Simulation summary

- aluminum nitride (AlN), (10-10) surface plane, 13.5 Å film: r2SCAN ionization potential 5.8 eV [experimental value: AlN (P63mc): ionisation energy 9.5 eV (air-exposed epitaxial film, unchanged after sputter and anneal, synchrotron ARUPS)]
- (110) RbKBrI surface in No. 123, 14.1 Å film: PBE ionization potential 5.8 eV
- (110) B1 rubidium hydride surface, 12.6 Å film: HSE06@PBE ionization potential 3.9 eV
- zinc(II) selenide (ZnSe), (110) surface plane, 6.0 Å film: PBEsol ionization potential 5.7 eV [experimental value: ionisation energy 6.82 eV ((110) face)]
- barium telluride (BaTe), (110) surface slab, about 10 Å thick, with Pb for the outermost Ba: WC ionization potential 5.3 eV
- CuZnO2, (110) film, about 8 Å thick ({110} on the underlying tetragonal axes): HSE03 (remark: doubtful: this k-mesh is coarse for a metal) ionization potential 5.0 eV
- Na2LiNi3O6 in P-1, (001) surface, 6.2 Å film: PBE ionization potential 3.2 eV
- HfTi3N4Cl4 in No. 35, freestanding sheet, 1 layer: LDA (remark: doubtful) ionization potential 6.6 eV
- LiSbO2 in P4mm, sheet, 2 layers: rVV10 (remark: doubtful) ionization potential 4.8 eV
- (110) beta-yttrium pyrosilicate surface in No. 12, 16.3 Å film: LDA ionization potential 6.6 eV
- (001) LaAsO3 surface in No. 11, 18.2 Å film: PBE ionization potential 5.0 eV
- (001) BC8 silicon surface, 13.3 Å film, hydrogen-capped: PBE ionization potential 4.2 eV
- (11-20) Ge3Si surface in No. 156, 6.0 Å film, hydrogen-capped: r2SCAN ionization potential 5.2 eV
- (001) InGaAlN3 surface in No. 4, 4.9 Å film: HSE06@PBE ionization potential 6.6 eV
- niobium mononitride (NbN) in No. 109, (110) surface plane, 9.3 Å film: PBE ionization potential 3.0 eV
- (10-10) In5GaN6 surface in No. 157, 5.2 Å film: HSE06 ionization potential 5.5 eV